Calculated properties

Crystal	Symmetry	System	Theory	Remark	Result	experiment
TaMoSe<sub>4</sub>	P-6m2, No. 187	-	vdW-DF2	-	electronic density of states near the Fermi level (within about 0.4 eV) 0.371 states/eV per atom	-
KCrS<sub>2</sub>	R-3m, No. 166	-	r2SCAN	-	cell length a 3.648 Å; unit-cell edge length c 21.25 Å	a = 3.62, c = 21.16 Å (F5_1)
CoCu<sub>2</sub>	I4/mmm, No. 139	-	MACE-MPA-0 (machine-learned potential)	-	formation energy 0.13 eV/atom	-
Mo3WSi8	Immm	(010) surface, 3.9 Å film	WC	-	calculated E<sub>gap</sub> 0.00 eV	-
monoclinic CuF<sub>2</sub>	-	(001) surface plane, film thickness 4.7 Å	PBE	-	calculated E<sub>gap</sub> 0.00 eV	-
rutile VO<sub>2</sub>	P4<sub>2</sub>/mnm, No. 136	(001) surface plane, film thickness 5.6 Å	r2SCAN	-	surface energy σ 1.27 J/m²	-
ZrS2	-	neutral S vacancy in a sheet, 36-atom cell	PW91	-	E<sub>vac</sub> − E<sub>F</sub> 5.14 eV	-
Y3Ru	Pnma	-	PBEsol	-	cell length a 7.227 Å; b-axis length 9.075 Å; unit-cell edge length c 6.256 Å; density 5.954 g/cm3; average nearest-neighbor distance ⟨d<sub>NN</sub>⟩ 2.755 Å; shortest interatomic distance 2.693 Å	a = 7.325, b = 9.256, c = 6.337 Å (single crystal, single-crystal X-ray diffraction, on the paper's own axes)
ordered In<sub>0.5</sub>Ga<sub>0.5</sub>N	P-4m2, No. 115	-	PBE	-	V/N 13.8 Å³ per atom	-
ordered Zr<sub>0.5</sub>Ti<sub>0.5</sub>Ge<sub>0.5</sub>Si<sub>1.5</sub>	C2, No. 5	-	LAK	-	electronic density of states near the Fermi level (within about 0.4 eV) 0.319 states/eV per atom	-
GeBiSbSe4	-	sheet	PBE	doubtful	E<sub>vac</sub> − E<sub>CBM</sub> 4.90 eV	-
AuSn2In2	C222	As substituting for In (site 2 of 2), 25% As	r2SCAN+rVV10	-	electronic density of states near the Fermi level (within about 0.4 eV) 0.388 states/eV per atom	-
Bi2Sb2SeTe5	Pm	-	PBE+D3(BJ)	doubtful: the gap is so narrow that the bands may be inverted	m<sub>e</sub>* 0.12 m0	-
BiSbTe<sub>3</sub>	-	two-dimensional crystal	LDA	-	calculated width of the largest electronic gap close to E<sub>F</sub> 0.782 eV; calculated E<sub>LUMO</sub> − E<sub>HOMO</sub> 0.782 eV	-
Janus SnSSe	-	two-dimensional crystal, number of layers: 3	HSEsol	-	calculated minimum direct band gap 1.685 eV	-
wakefieldite (YVO<sub>4</sub>)	-	(110) surface plane, film thickness 7.5 Å	WC	-	calculated E<sub>gap</sub> 2.68 eV	YVO4 (I41/amd): optical gap 3.78 eV (at an unstated temperature, by optical absorption, on a single crystal)